First-principles data

Within HSE06 hybrid DFT, a neutral Al vacancy (site 1 of 4) in Al4TeSeS2 (P3m1) (32-atom cell) (remark: doubtful) is found to have a total spin moment m_s of the cell of 1 μB.
Experimentally, As2Cu4Sr (R-3m) has a = 4.203, c = 23.452 Å (diffraction). Within r2SCAN meta-GGA, As2Cu4Sr (R-3m, no. 166) is found to have an a-axis lattice constant of 4.162 Å and a lattice parameter c of 23.61 Å.